When BaCa3Te4 (space group Pm-3m) (on the lattice of BaSr3Te4) is calculated with r2SCAN, the nearest-neighbor distance averaged over all atoms is 3.405 Å and the average Ca-site bond length (6 nearest neighbors) is 3.405 Å.
As measured, InVO4 (Cmcm) has a volume of 13.53 Å³/atom (diffraction). When tetragonal InVO<sub>4</sub> (indium vanadate) (space group I4<sub>1</sub>/amd, tetragonal) is calculated with PBEsol, the V/N is 12.2 Å3/atom.
When monoclinic CaSrSb<sub>2</sub>As<sub>2</sub> (space group Pm, monoclinic) is calculated with HSE06, the electronic DOS in a window of about ±0.2 eV centered on the Fermi energy is 0.254 states/eV per atom.
We ran PET-MAD-S 1.6 (machine-learned potential) on rhombohedral HgCdSTe (space group R3m, rhombohedral) (remark: without LO-TO splitting) and found that its highest Γ-point phonon frequency is 250 cm^-1.
When γ′-Ni3Al (space group Pm-3m) is calculated with WC, the electronic DOS in a window of about ±0.2 eV centered on the Fermi energy is 0.946 states/eV per atom and the ⟨v<sub>F</sub>⟩ is 2.319 10⁵ m/s.
When rhombohedral Cs<sub>3</sub>PS<sub>3</sub> (space group R3m, rhombohedral) is calculated with PBEsol (remark: without LO-TO splitting), the highest Γ-point phonon frequency is 440 cm^-1.
We ran PBEsol on rhombohedral calcium palladium selenide (Ca<sub>2</sub>PdSe) (space group R-3m, rhombohedral) and found that its Hill-averaged shear modulus G<sub>H</sub> is 24.60 GPa, its VRH Young's modulus is 63.21 GPa, its second-order elastic constant C<sub>11</sub> is 78.71 GPa, its second-order elastic constant C<sub>12</sub> is 27.94 GPa and its second-order elastic constant C<sub>13</sub> is 37.11 GPa.
We ran AM05 on WC-type ruthenium monoboride and found that its calculated E<sub>g</sub> is 0.00 eV.
We ran WC on Nb2Pd2LiAg (space group Amm2) and found that its V/N is 15.8 Å3/atom.
We ran AM05 on cubic intermetallic AlLa (space group Pm-3m, cubic) and found that its electronic DOS in a window of about ±0.2 eV centered on the Fermi energy is 0.418 states/eV per atom, its ⟨v<sub>F</sub>⟩ is 4.227 10⁵ m/s, its intraband plasma frequency ω<sub>p</sub> (isotropic average) is 3.080 eV and its bulk resistivity × MFP, directional mean is 33.40 10⁻¹⁶ Ω m².
We ran PBEsol on Gd6TeO12 (space group R-3) and found that its softest optical mode frequency at q = 0 (negative if unstable) is 87.66 cm^-1.
We ran HSE06 on K3RbAg2Bi2 (space group Pm) and found that its heat of formation is -0.39 eV/atom.
When orthorhombic intermetallic VFeIrPt (space group Pmmm, orthorhombic) is calculated with WC (remark: doubtful), the magnetic moment per atom is 0.37 μB/atom.
When Sc2ZnAl3 (space group P63/mmc) is calculated with PBEsol, the second-order elastic constant C<sub>33</sub> is 169.7 GPa, the second-order elastic constant C<sub>44</sub> is 63.40 GPa, the ν<sub>H</sub> is 0.207, the v<sub>L</sub> (polycrystal) is 6.908 km/s, the polycrystalline shear wave velocity is 4.198 km/s and the Debye temperature (elastic) is 533.6 K.
We ran PBEsol on tetragonal MgAl<sub>2</sub>GeN<sub>4</sub> (space group I-42m, tetragonal) (remark: without LO-TO splitting) and found that its highest Γ-point phonon frequency is 717 cm^-1.
When RhZnCu4 (space group F-43m) is calculated with HISS, the bulk modulus is 143 GPa.
When MoN (space group P63/mmc) is calculated with r2SCAN (remark: without LO-TO splitting), the highest Γ-point phonon frequency is 601 cm^-1.
We ran HISS on tetragonal barium cadmium antimonide (BaCd<sub>2</sub>Sb) (space group P4mm, tetragonal) (lattice parameters set to BaIn<sub>2</sub>Sb values) and found that its electronic DOS in a window of about ±0.2 eV centered on the Fermi energy is 0.425 states/eV per atom and its ⟨v<sub>F</sub>⟩ is 5.199 10⁵ m/s.
When hexagonal intermetallic SrCuSn (space group P6<sub>3</sub>/mmc, hexagonal) is calculated with PBEsol, the softest optical mode frequency at q = 0 (negative if unstable) is 57.38 cm^-1.
When trigonal PbRuTeO<sub>6</sub> (space group P312, trigonal) (at 5 GPa) is calculated with LAK, the magnetic moment per atom is 0.22 μB/atom.
We ran r2SCAN on B19 TiAu martensite (+1.5% equibiaxial strain in (001), other strain components zero) (remark: without LO-TO splitting) and found that its highest Γ-point phonon frequency is 200 cm^-1.
We ran PBEsol on trigonal TiSi<sub>5</sub>C<sub>6</sub> (space group P3m1, trigonal) and found that its second-order elastic constant C<sub>13</sub> is 76.01 GPa, its second-order elastic constant C<sub>33</sub> is 481.9 GPa, its second-order elastic constant C<sub>44</sub> is 26.69 GPa and its ν<sub>H</sub> is 0.321.
When LaC8 (space group P6/mmm) is calculated with r2SCAN+rVV10, the V/N is 11.2 Å3/atom.
In experiments on CaTiO3 (Pnma), the volume is 11.18 Å³/atom (298 K, diffraction). When cubic perovskite calcium titanate is calculated with r2SCAN, the V/N is 11.4 Å3/atom.